DFT results

r2SCAN meta-GGA run on monoclinic BaGa2Si2O8 (C2/c), geometry: r2SCAN-rVV10 finished: electronic permittivity = 2.71
revPBE+D3 run on ZnTe finished: electronic permittivity = 8.63 [measured: electronic permittivity 7.28 (sphalerite)]
PBE0 run on BaSm2ZnO5 (Pnma) finished: electronic permittivity = 4.05
RPBE run on brucite Mg(OH)2 (remark: it relaxed far from the starting structure) finished: electronic permittivity = 2.23 [measured: electronic permittivity 2.5 (brucite, single crystal, along c, square of measured refractive index)]
RPBE run on Si finished: electronic permittivity = 12.8 [measured: electronic permittivity 11.7 (diamond, 300 K)]
PBE+D3 run on cubic BaSnO3 (Pm-3m) finished: electronic permittivity = 5.01 [measured: electronic permittivity 3.3 (single crystal, 298 K, flux-grown)]
r2SCAN meta-GGA run on cubic Na2MoO4 (Fd-3m) finished: electronic permittivity = 2.81
DFT (PBEsol) run on perovskite RbMnF3 (Pm-3m) finished: electronic permittivity = 2.80 [measured: electronic permittivity 2.09 (single crystal, infrared reflectivity at room temperature)]